Computed values

crystal, space group, system, experimental value, functional, remark, result
Al2O7Si2, "Fd-3m, No. 227", -, -, PBEsol, -, Poisson's ratio (Hill) 0.337; polycrystalline P-wave velocity 9.956 km s⁻¹; polycrystalline transverse sound velocity 4.939 km s⁻¹; Debye temperature derived from elastic moduli 814.1 K
NiSnZr half-Heusler, -, -, "Poisson's ratio 0.249 (half-Heusler, polycrystal, hot-pressed), Debye temperature 398 K (from elastic constants, speeds of sound)", WC, -, Poisson's ratio (Hill) 0.254; polycrystalline P-wave velocity 5.495 km s⁻¹; polycrystalline transverse sound velocity 3.156 km s⁻¹; Debye temperature derived from elastic moduli 393.6 K
Pd3W, "Pm-3n, No. 223", -, -, PBEsol, -, Poisson's ratio (Hill) 0.376; polycrystalline P-wave velocity 4.939 km s⁻¹; polycrystalline transverse sound velocity 2.205 km s⁻¹; Debye temperature derived from elastic moduli 301.2 K
double perovskite CoNbO6Sr2, "Fm-3m, No. 225", -, -, PBEsol, -, Poisson's ratio (Hill) 0.257; polycrystalline P-wave velocity 7.408 km s⁻¹; polycrystalline transverse sound velocity 4.236 km s⁻¹; Debye temperature derived from elastic moduli 620.9 K
BaSbO3, Pm-3m, at 2 GPa, -, r2SCAN, -, Poisson's ratio (Hill) 0.275; polycrystalline P-wave velocity 6.187 km s⁻¹; polycrystalline transverse sound velocity 3.446 km s⁻¹; Debye temperature derived from elastic moduli 463.6 K
PbIn2O4, Fd-3m, -, -, HSE06, -, Poisson's ratio (Hill) 0.406; polycrystalline P-wave velocity 4.627 km s⁻¹; polycrystalline transverse sound velocity 1.838 km s⁻¹; Debye temperature derived from elastic moduli 250.0 K
Li3MgO, Pm-3m, -, -, HSE06, -, Poisson's ratio (Hill) 0.340; polycrystalline P-wave velocity 6.194 km s⁻¹; polycrystalline transverse sound velocity 3.051 km s⁻¹; Debye temperature derived from elastic moduli 425.6 K
Cu4RhTa, "F-43m, No. 216", -, -, optB88-vdW, -, Poisson's ratio (Hill) 0.321; polycrystalline P-wave velocity 5.249 km s⁻¹; polycrystalline transverse sound velocity 2.697 km s⁻¹; Debye temperature derived from elastic moduli 383.7 K
AlPdTcTi, "F-43m, No. 216", -, -, PBEsol, -, Poisson's ratio (Hill) 0.284; polycrystalline P-wave velocity 6.426 km s⁻¹; polycrystalline transverse sound velocity 3.530 km s⁻¹; Debye temperature derived from elastic moduli 484.0 K
F4Si, "I-43m, No. 217", -, -, vdW-DF3-opt2, -, Poisson's ratio (Hill) 0.291
Y6In2O, Fm-3m, -, -, r2SCAN, -, Poisson's ratio (Hill) 0.274; polycrystalline P-wave velocity 4.407 km s⁻¹; polycrystalline transverse sound velocity 2.458 km s⁻¹; Debye temperature derived from elastic moduli 277.7 K
NbMo15, Pm-3m, -, -, HSE06, -, Poisson's ratio (Hill) 0.289; polycrystalline P-wave velocity 6.771 km s⁻¹; polycrystalline transverse sound velocity 3.688 km s⁻¹; Debye temperature derived from elastic moduli 491.1 K
Ti3IrN, Pm-3m, -, -, PBEsol, -, Poisson's ratio (Hill) 0.317; polycrystalline P-wave velocity 6.356 km s⁻¹; polycrystalline transverse sound velocity 3.292 km s⁻¹; Debye temperature derived from elastic moduli 464.3 K
MoCr4Zn, F-43m, -, -, HSE06, -, Poisson's ratio (Hill) 0.304; polycrystalline P-wave velocity 6.935 km s⁻¹; polycrystalline transverse sound velocity 3.680 km s⁻¹; Debye temperature derived from elastic moduli 529.3 K
CaY2O4, Fd-3m, -, -, HSE06, -, Poisson's ratio (Hill) 0.311; polycrystalline P-wave velocity 6.678 km s⁻¹; polycrystalline transverse sound velocity 3.495 km s⁻¹; Debye temperature derived from elastic moduli 464.5 K
CaH3Li, "Pm-3m, No. 221", -, -, SCAN, -, Poisson's ratio (Hill) 0.097; polycrystalline P-wave velocity 8.426 km s⁻¹; polycrystalline transverse sound velocity 5.630 km s⁻¹; Debye temperature derived from elastic moduli 868.7 K
KB6, Pm-3m, -, -, LDA, -, Poisson's ratio (Hill) 0.198; polycrystalline P-wave velocity 10.88 km s⁻¹; polycrystalline transverse sound velocity 6.676 km s⁻¹; Debye temperature derived from elastic moduli 1009 K
PuSi3, "Pm-3m, No. 221", -, -, r2SCAN, not the ground state; doubtful, Poisson's ratio (Hill) 0.233; polycrystalline P-wave velocity 4.693 km s⁻¹; polycrystalline transverse sound velocity 2.770 km s⁻¹; Debye temperature derived from elastic moduli 360.0 K
Hf7AlN2, Fm-3m, -, -, PBEsol, -, Poisson's ratio (Hill) 0.295; polycrystalline P-wave velocity 4.594 km s⁻¹; polycrystalline transverse sound velocity 2.477 km s⁻¹; Debye temperature derived from elastic moduli 318.3 K
B20 FeSi, -, -, Debye temperature 520 K, r2SCAN, -, Poisson's ratio (Hill) 0.220; polycrystalline P-wave velocity 8.465 km s⁻¹; polycrystalline transverse sound velocity 5.072 km s⁻¹; Debye temperature derived from elastic moduli 758.8 K
V3Mo5, Im-3m, -, -, r2SCAN, -, Poisson's ratio (Hill) 0.339; polycrystalline P-wave velocity 6.413 km s⁻¹; polycrystalline transverse sound velocity 3.162 km s⁻¹; Debye temperature derived from elastic moduli 431.4 K
Ba2O6TaZr, "Fm-3m, No. 225", -, -, HSE06, -, Poisson's ratio (Hill) 0.276; polycrystalline P-wave velocity 6.353 km s⁻¹; polycrystalline transverse sound velocity 3.532 km s⁻¹; Debye temperature derived from elastic moduli 484.0 K
CoPSe, "P213, No. 198", cell parameters taken from CoPS, -, PBEsol, -, Poisson's ratio (Hill) 0.252; polycrystalline P-wave velocity 7.804 km s⁻¹; polycrystalline transverse sound velocity 4.491 km s⁻¹; Debye temperature derived from elastic moduli 636.4 K
H6K2Si, "Fm-3m, No. 225", -, -, HSE06, -, Poisson's ratio (Hill) 0.245; polycrystalline P-wave velocity 4.704 km s⁻¹; polycrystalline transverse sound velocity 2.732 km s⁻¹; Debye temperature derived from elastic moduli 381.6 K